HSE06@PBE run on GeSi2N4 (Pm), -3% uniaxial strain along [001] finished: theoretical Eg^dir = 5.010 eV
DFT (PBEsol) run on Ga3V (Pm-3n, #223), 15 GPa (remark: not the ground state; doubtful) finished: cell parameter a = 4.793 Å, volumetric mass density = 7.845 g/cm³, mean nearest-neighbour (NN) spacing = 2.467 Å, shortest Ga–neighbor distance in the first coordination shell = 2.397 Å, first-shell Ga bond distance (max.) = 2.935 Å, volumetric strain = -12.14 %
AM05 run on ZrGeSi2O8 (C2/m, #12), 4 GPa finished: conduction-band effective mass = 1.00 m_0
HSE06@PBE run on ordered Ga0.5Al0.5As (Cm, #8), biaxially strained by +1.6% in the (100) plane finished: theoretical bandgap energy = 1.44 eV
DFT-LDA run on ordered CdS0.5Te0.5 (R3m, #160) finished: Voigt–Reuss–Hill shear modulus = 15.89 GPa, polycrystalline Young's modulus (Hill) = 43.26 GPa, C11 = 78.12 GPa, C12 = 40.15 GPa, C13 = 36.78 GPa, C33 = 85.45 GPa
r²SCAN+rVV10 run on Al7CuW2Ta (Cm, #8) (remark: doubtful: the average over energy may be far from the value at the Fermi level itself, and can even change the other way) finished: DOS near EF (about ±0.4 eV) = 0.353 states/eV per atom
RPBE run on SnTiSr2O6 (P4mm, #99), ε_biax = +2.25% in the (001) plane, all other strains zero finished: theoretical bandgap energy = 3.00 eV
DFT (PBE) run on NbS2, sheet, on the lattice of VS2 finished: mean nearest-neighbour (NN) spacing = 2.447 Å, vertical distance between the top and bottom atoms = 3.229 Å, mean distance d_avg of the 6 nearest atoms from the Nb site = 2.447 Å
MACE-MPA-0+D3(BJ) (machine-learned potential) run on rock-salt CdS (Fm-3m) finished: Debye temperature from elastic constants = 294.2 K [measured: CdS (P63mc): Debye temperature 216 K (calorimetric, low-temperature limit, T = 0; Mn impurity present)]
PET-OMat-S (machine-learned potential) run on ordered Sc0.75In0.25N (C2/m, #12), biaxially strained by +1.5% in the (001) plane finished: ΔE vs. the undeformed cell = 5.772 meV/atom, ⟨σ∥⟩ (tension positive) = 5.043 GPa
DFT (PBE) run on PtTe (P6_3/mmc, #194) finished: atomic volume = 22.5 Å³/atom [measured: volume 19.93 Å³/atom (diffraction)]
DFT (PBEsol) run on Nb3CN2 (C2/m, #12) finished: cell parameter a = 10.33 Å, lattice parameter b = 3.112 Å, lattice constant c = 8.811 Å, volumetric mass density = 8.265 g/cm³, mean nearest-neighbour (NN) spacing = 2.184 Å, β (conventional cell) = 115.3 deg